Compound  Space group  expt.  Functional  Remark  Bulk modulus [GPa]
IrCuZnAl  I-4m2  -  PBEsol  -  187
CdHg3ZnS5  R3m  -  PET-OMat-S (machine-learned potential)  -  53
Sr2BaAl  P4mm  -  PBEsol  -  16
In5Ga2P7  R3m  -  PET-OMAD-S (machine-learned potential)  -  68
Ba3SrMg4  Im-3m  -  PBEsol  -  19
TiAlH6  R-3  -  r2SCAN  doubtful: it relaxed to a cell whose proportions differ from the given one's by over 8%  37
L11 AuCu  -  AuCu (alloy, Fm-3m): bulk modulus 163 GPa ((C11+2C12)/3 from measured elastic constants)  r2SCAN  -  153
Ca6SeSTe4  C2/m  -  PBEsol  -  45
HfTiCo2W2  Imm2  -  PET-OMat-S (machine-learned potential)  -  203
Mg2Zn3Se5  R3m  -  MACE-MPA-0 (machine-learned potential)  -  52
BeCN2  I-4m2  -  PET-OMat-S (machine-learned potential)  -  118
Cs2AuPbF6  Fm-3m  -  PBEsol  -  56
NaBa2CsCl6  R3  -  PET-MAD-S 1.6+D3(BJ) (machine-learned potential)  -  19
ScGa2Zr3N6  C2/m  -  MACE-MPA-0 (machine-learned potential)  -  205
Na2LaScTe4  P2/m  -  PBEsol  -  32
AgMn2TlTe4  I-42m  -  PBEsol  -  41